DFT results

A neutral Sn vacancy in SnGe3S2Se2 (Pm) (32-atom cell, from the pure elements) was studied in PET-MAD-S 1.6 (machine-learned potential) (remark: doubtful: it includes the strain energy of another functional's geometry), where its formation energy equals 1.80 eV.

Neutral antisite Sr on the Zn sublattice (Sr_{Zn}) in SrZn2Sb2 (#164) (30-atom cell) was studied in DFT-PBEsol, where its mean outward shift of the defect site's first shell of neighbours equals 0.280 Å and its largest shift of a host atom equals 0.283 Å.

Within DFT-PBE, a neutral missing W atom (v_{W}) in W2MoSi6 (#69) (27-atom cell) is found to have a mean outward shift of the defect site's first shell of neighbours of -0.028 Å and a largest shift of a host atom of 0.043 Å.

Within PBE+D3(BJ), a neutral W vacancy in 2H-WSe2 (P63/mmc) (24-atom cell) (remark: doubtful: the moment doesn't fit the electron count, so bands are partly filled on this k-mesh) is found to have a net spin moment of the cell of 0.751 μB and a largest spin moment on one atom of 0.106 μB.

Within optB88-vdW, an atomically thin sheet of NbMo3O8 (remark: doubtful: the cell and its end members may not have kept one structure) is found to have an energy of mixing from MoO2 and NbO2 as such sheets of -13.24 meV/atom.

A neutral S-on-Se antisite in Li3PS2Se2 (Fmm2) (32-atom cell) was studied in RPBE, where its calculated widest gap near the Fermi level equals 2.393 eV and its calculated gap between filled and empty levels equals 2.393 eV.

A thin (111)-oriented layer of Fe3Pt (about 9 Å thick, with Cu for the outermost Fe) was studied in DFT-PBE, where its net magnetic moment equals 1.19 μB/atom.

ZrTiO4 (#119) was studied in HSE03, where its calculated band gap equals 3.48 eV. Measurements on ZrTiO4 (alloy, Pbcn) find a band gap of 3.65 eV (diffuse reflectance at room temperature).